With DFT (r2SCAN), we obtain for the Ag1 F2 Li1 (11-20) surface (R-3m) a surface energy of 0.40 J/m2.

With evGW0, we obtain for Ga2AlN3 (Cmc21) a theoretical band gap of 4.60 eV. When Ga2AlN3 (alloy, P63mc) is measured, the band gap is 4.09 eV (film, photoluminescence peak).

With HSE06 with independent particles, at long wavelengths, we obtain for Ca5(BO3)3F (Cm) (wavelength: 589) a long-wave refractive index by independent particles on HSE06's bands of 1.62 and a long-wave birefringence by independent particles on HSE06's bands of 0.039. In experiments on it, the size of the birefringence is 0.053 (single crystal, at 589 nm).

Calculations on the Ag2 O4 Se1 (110) surface (Fddd) with r²SCAN+rVV10 yield a surface energy of 0.55 J/m2.

With r²SCAN+D4, we obtain for HgC4H10S2 (C2/c) a density of 2.94 g/cm³ and an energy above competing phases of 59 meV/atom.

Calculations on Bi1 In1 Te2 (R-3m) with HSEsol yield a density of 7.45 g/cm³ and an energy above competing phases of 54 meV/atom.

With r²SCAN+DMFT at 600 K with a fixed double counting, we obtain for Cu1 Mn1 Zr4 (P4/mcc) a magnetic ions' share of the states at the poorer edge of the gap by DMFT, taken as 0 if there is no gap or a wide band sets it of 0.00 % and a mean lasting moment of the Mn atoms by DMFT of 0.62 μB.

Calculations on Li3 P11 (R3) with derived from diffusion Monte Carlo on cohesion (with LDA's fixed nodes) and from the RPA on formation and cohesion (on r²SCAN's orbitals) yield a shortfall of the RPA's cohesive energy of 0.01 eV per atom.

With DFT (r2SCAN), we obtain for Ga2 Ge1 S6 Sn1 (Fdd2) an electronic permittivity by r2SCAN of 6.16.

With DFT (r2SCAN), we obtain for Li1 Mg1 Sb1 (P6_3mc) a formation energy of -0.62 eV/atom.

Calculations on gamma-Mg2GeO4 with AFQMC on cohesion (with the RPA's size correction) yield a cohesive energy by AFQMC of 5.25 eV per atom and a share of the cohesive energy that comes from correlation of 35 %.

Calculations on Mg5Se4S (Immm) with the RPA on formation and cohesion (on r²SCAN's orbitals) yield a cohesive energy by the RPA of 3.47 eV per atom and a formation energy by the RPA of -1.56 eV per atom.

With DFT (r2SCAN), we obtain for Ag1 Ba2 O4 Sc1 (P4/mmm) an electronic permittivity by r2SCAN of 4.47.

With r²SCAN+U, we obtain for Ba1 O6 Te2 (Cmcm) a shear modulus of 38 GPa and a Young's modulus of 100 GPa.

With DFT (r2SCAN), we obtain for Al2 Ir1 O6 (Pnnm) a largest atomic moment of 1.03 μB, a magnetisation of 0.00 T and a lead of parallel spins over the best other order of -87 meV per magnetic atom.

With DFT (r2SCAN), we obtain for the Al1 Fe3 Pt4 (010) surface (Pmmm) a surface energy of 2.15 J/m2.